DFT results

tetragonal Ag6GeSO8 [I41/amd]
functional: r²SCAN+D3(BJ)-ATM
energy of formation: -0.9 eV per atom

monoclinic Sr3Hg2SnGe [C2/c]
functional: SG4
remark: doubtful: it includes the strain energy of another functional's geometry
energy of formation: -0.5 eV per atom

hexagonal CaPd3Au2 [P6/mmm]
functional: PBEsol
energy of formation: -0.4 eV per atom

hexagonal Hf3RhCo2Al3 [P-62m]
functional: r²SCAN
energy of formation: -0.6 eV per atom

orthorhombic W3ZrS6Te2 [Imm2]
functional: r²SCAN
remark: doubtful: it includes the strain energy of another functional's geometry
energy of formation: -0.8 eV per atom

rhombohedral Nb2CrMo3 [R-3m]
functional: OFR2
energy of formation: 0.1 eV per atom

tetragonal CsRb3Te2Cl8Br4 [P-4m2]
functional: PBEsol
energy of formation: -1.3 eV per atom

hexagonal ZrCuAl [P-6m2]
functional: PET-MAD-S 1.6 (machine-learned potential)
energy of formation: -0.4 eV per atom

CoAuSn6 [R-3]
functional: PBEsol
energy of formation: -0.1 eV per atom

cubic MgScIrNi [F-43m]
functional: HSE06
remark: doubtful: it includes the strain energy of another functional's geometry
energy of formation: -0.6 eV per atom

orthorhombic NaNpCO5 [Pmn21]
functional: r²SCAN
remark: doubtful: it includes the strain energy of another functional's geometry
energy of formation: -2.5 eV per atom
experimental value: formation enthalpy -1886 kJ/mol (298.15 K, solution calorimetry in 1.00 M HCl)

monoclinic ZnIn5Ga4 [C2/m]
functional: SG4
remark: doubtful: it includes the strain energy of another functional's geometry
energy of formation: 0.0 eV per atom

hexagonal Cr4InAlC2 [P-6m2]
functional: HSE06
remark: doubtful: it includes the strain energy of another functional's geometry
energy of formation: 0.5 eV per atom

monoclinic CdHg2Zn2Te5 [C2]
functional: PBEsol
energy of formation: -0.3 eV per atom

chalcopyrite ZnGeAs2
functional: HSE06
energy of formation: -0.2 eV per atom
experimental value: formation enthalpy -73.2 kJ/mol

orthorhombic Zr2Ti3Al3 [F222]
functional: PBEsol
energy of formation: -0.3 eV per atom

monoclinic Rh3Sn4 [C2/m]
functional: PBEsol
energy of formation: -0.4 eV per atom

trigonal Ti8C3P2N3 [P-3m1]
functional: SOGGA
energy of formation: -1.4 eV per atom

rhombohedral FeNi6 [R-3]
functional: PBEsol
energy of formation: 0.0 eV per atom

trigonal CaZn2Bi2 [P-3m1]
functional: LDA
remark: doubtful: it includes the strain energy of another functional's geometry
energy of formation: -0.3 eV per atom

NiPd5C2 [C2]
functional: HSE06
energy of formation: 0.1 eV per atom

TaV5W6 [Immm]
functional: r²SCAN
energy of formation: -0.1 eV per atom

trigonal Sc2Ir3Ga [P-3m1]
functional: PBEsol
energy of formation: -0.9 eV per atom

orthorhombic Ta3WMo4Ru4Pt4 [Immm]
functional: HSE06
energy of formation: -0.4 eV per atom